First-principles data

Q: What does M05 give for ordered Cd0.4Zn0.6Te [I-4m2, No. 119] (+2.4% shear strain between [100] and [001])?
A: The calculated energy gap is 2.52 eV.
Measurements on Cd0.4Zn0.6Te (alloy, zincblende, F-43m) find an optical gap of 1.7 eV (film, direct, thermally evaporated, annealed at 400 C in Ar, UV-VIS-NIR spectroscopy).

Task: estimate the DFT-PBEsol result for Rb2PbSe2O8 [R-3m, No. 166] (on the lattice of K2PbSe2O8).
Answer: calculated energy gap 3.54 eV

Q: What does rVV10 give for Ti2ZrSnS8 [Cm]?
A: The calculated energy gap is 0.00 eV.

Q: What does evGW0@r²SCAN give for aluminium nitride [F-43m, No. 216] (-3% uniaxial strain along [110])?
A: The calculated energy gap is 5.02 eV.
Experiment gives unstrained AlN (zincblende, F-43m) a band gap of 5.34 eV.

Task: estimate the PBE0 result for rock-salt magnesium selenide (at 1.5 GPa).
Answer: calculated energy gap 3.41 eV
As measured, MgSe (zinc blende, F-43m) at ambient pressure has a band gap of 4.05 eV (300 K).

Task: estimate the rVV10 result for Ga2InSbTe6 [Cm, No. 8].
Answer: calculated energy gap 0.00 eV

Task: estimate the mBEEF result for zinc-blende beryllium monosulfide (+2% biaxial strain in the (110) plane).
Answer: calculated energy gap 3.84 eV
As measured, unstrained BeS (F-43m) has a band gap of 5.5 eV.

Task: estimate the vdW-DF result for CdI2-type stannic selenide.
Answer: calculated energy gap 0.48 eV
Experimentally, it has a band gap of 1.0 eV (1T layered hexagonal (trigonal), optical absorption).

Q: What does OFR2 give for cubic titanium disulphide (-1.5% biaxial strain in the (110) plane)?
A: The calculated energy gap is 0.00 eV.
When TiS2 (P-3m1) is measured, the band gap is 0.3 eV (give or take 0.1, an indirect gap, at an unstated temperature, by angle-resolved photoemission, on a nearly stoichiometric sample).

Task: estimate the v2-sregTM result for Hf2TaSe4Te2 [P3m1, No. 156] (+1% uniaxial strain along [1-100], other dimensions held).
Answer: calculated energy gap 0.00 eV

Q: What does HISS give for Ba2Cu3S5 [Cmmm] (remark: doubtful: it relaxed to a cell whose proportions differ from the given one's by over 8%)?
A: The calculated energy gap is 0.00 eV.

Task: estimate the DFT-HSE06 result for Zr2Ru [I4/mmm].
Answer: calculated energy gap 0.00 eV